First-principles data

crystal, symmetry, case, method, remark, "computed smallest direct band-gap energy E_g,dir [eV]", lab value
Cs2ZnGe3S8, P21/c, -, rev-vdW-DF2, it relaxed far from the starting structure, 1.96, -
Sr2CuO2Cl2, I4/mmm, -, r2SCAN0, -, 5.12, -
intermetallic Mg2Pb, Fm-3m, geometry optimized with r2SCAN, evGW0, -, 0.74, -
Nd2Ti2O7, P21, -, HSE06, 4f levels left out, 4.63, -
gamma-AgI, -, -, HSE06+D3, -, 2.49, "band gap 2.91 eV (sphalerite, 4 K, direct)"
iridium sulfide Ir2S3, Pbcn, -, r2SCAN+D3, -, 1.17, -
lead copper oxide PbCu2O2, C2/c, -, B3LYP, -, 2.52, "band gap 1.7 eV (powder, optical measurement)"
claudetite (As2O3), P21/c, at the r2SCAN+rVV10 geometry, DD-r2SCANH with spin-orbit coupling, -, 6.30, band gap 4.0 eV (monoclinic)
Pb4Ga4GeS12, P-421c, geometry optimized with r2SCAN, B3LYP, -, 3.64, "band gap 2.35 eV (tetragonal, approximate)"
α-GaTe, -, -, revPBE, it relaxed far from the starting structure, 1.48, "band gap 1.66 eV (monoclinic layered, photoluminescence)"
Na2In2GeS6, Cc, -, revPBE, -, 2.26, "band gap 3.17 eV (powder, 298 K, UV-vis diffuse reflectance)"
barium zirconium sulfide Ba2ZrS4, I4/mmm, -, r2SCAN-L, -, 1.01, -
zinc indium sulfide Zn3In2S6, P3m1, -, PBEsol, -, 0.11, band gap 2.8 eV (optical absorption)
CaZn2N2, P-3m1, on the r2SCAN structure, B3LYP, -, 2.33, "band gap 1.9 eV (crystalline CaZn2N2, powder, 300 K, optical absorption)"
Ba2TbNbO6, I4/m, -, r2SCANh, 4f levels left out, 4.47, -
paraelectric SbSI, -, at the r2SCAN+rVV10 geometry, G0W0 from PBE, -, 2.42, "smallest direct gap 1.88 eV (paraelectric, along c, 298 K, E parallel to c, absorption edge)"